Calculated properties

y-yttrium disilicate, +1% biaxial strain in the (010) plane | r²SCAN | lattice parameter a 5.092 Å | b-axis length 8.008 Å | cell length c 7.417 Å | D_calc 4.015 g/cc | mean nearest-neighbour (NN) spacing 1.729 Å | shortest center-to-vertex distance in the O coordination polyhedron 1.610 Å [experiment: Y2Si2O7 (P21/m): a = 5.036, b = 8.065, c = 7.327 Å (single crystal, single-crystal X-ray diffraction, on the paper's own axes); unstrained Y2Si2O7 (phase not stated): density = 4.06 g/cm³]
C9H8BrNO2 (P-1), at 6 GPa | HSE06+D3 | lattice parameter a 6.469 Å | b-axis length 6.222 Å | cell length c 9.279 Å | D_calc 2.298 g/cc | mean nearest-neighbour (NN) spacing 1.179 Å | shortest center-to-vertex distance in the H coordination polyhedron 1.073 Å [experiment: C9H8BrNO2 (P-1): a = 6.979, b = 7.412, c = 9.766 Å (single crystal, 296 K, single-crystal X-ray diffraction, on the paper's own axes)]
W2Mo2Se3Te5 (Cm) | r²SCAN+rVV10 | lattice parameter a 28.33 Å | b-axis length 3.456 Å | cell length c 5.981 Å | D_calc 8.322 g/cc | mean nearest-neighbour (NN) spacing 2.615 Å | lattice parameter β (conventional cell) 102.2 °
Cs2SrF4 (I4/mmm) | r²SCAN | lattice parameter a 4.739 Å | cell length c 14.95 Å | D_calc 4.249 g/cc | mean nearest-neighbour (NN) spacing 2.519 Å
PbSnS2 (Amm2) | r²SCAN+rVV10 | lattice parameter a 4.146 Å | b-axis length 4.102 Å | cell length c 11.64 Å | D_calc 6.544 g/cc | mean nearest-neighbour (NN) spacing 2.636 Å | shortest center-to-vertex distance in the Sn coordination polyhedron 2.523 Å [experiment: PbSnS2 (teallite, Pnma): density = 6.501 g/cm³]
La4Au3Ge (Pmm2) | r²SCAN | lattice parameter a 4.188 Å | b-axis length 4.656 Å | cell length c 11.42 Å | D_calc 9.091 g/cc | mean nearest-neighbour (NN) spacing 3.105 Å
HfTi3C3Si (R3m), -0.5% uniaxial strain along [0001] | r²SCAN | lattice parameter a 3.144 Å | cell length c 34.32 Å | D_calc 6.548 g/cc | mean nearest-neighbour (NN) spacing 2.215 Å | shortest center-to-vertex distance in the Ti coordination polyhedron 2.102 Å | longest Ti–neighbour distance in the first coordination sphere 2.244 Å
Sn5SSe4 (C2/m), at 6 GPa | PBEsol | lattice parameter a 13.44 Å | b-axis length 4.064 Å | cell length c 9.919 Å | D_calc 6.624 g/cc | mean nearest-neighbour (NN) spacing 2.843 Å | shortest center-to-vertex distance in the S coordination polyhedron 2.806 Å